Simulation summary

Crystal, Space group, Case, Method, Remark, Atomic volume [Å^3/atom], experiment
CdAu3, Pm-3m, -, DFT (LDA), -, 17, CdAu3 (P4/mmm): volume = 17.46 Å³/atom (diffraction)
ZnIn2SiO6, P4/mmm, -, DFT (r2SCAN), -, 10, -
RuCo3, Pm-3m, -, DFT-PBE, -, 11, -
NaLiAg2In4S8, C2, +1.5% biaxial strain in the (001) plane, DFT-PBEsol, -, 24, -
Ga3Al3NSb5, Pmm2, -, DFT-PBE, -, 26, -
8H-zinc(II) sulfide, -, ε_biax = -1% in the (10-10) plane, DFT-PBE, -, 20, "unstrained ZnS (8-layer polytype, P63mc): volume = 19.71 Å³/atom (diffraction)"
In2SbAs, Cm, Cm order, PET-OMat-S (machine-learned potential), -, 33, -
1T-platinum(IV) selenide, P-3m1, -, optB88-vdW, doubtful: it relaxed to a cell whose proportions differ from the given one's by over 8%, 22, volume = 20.18 Å³/atom (diffraction)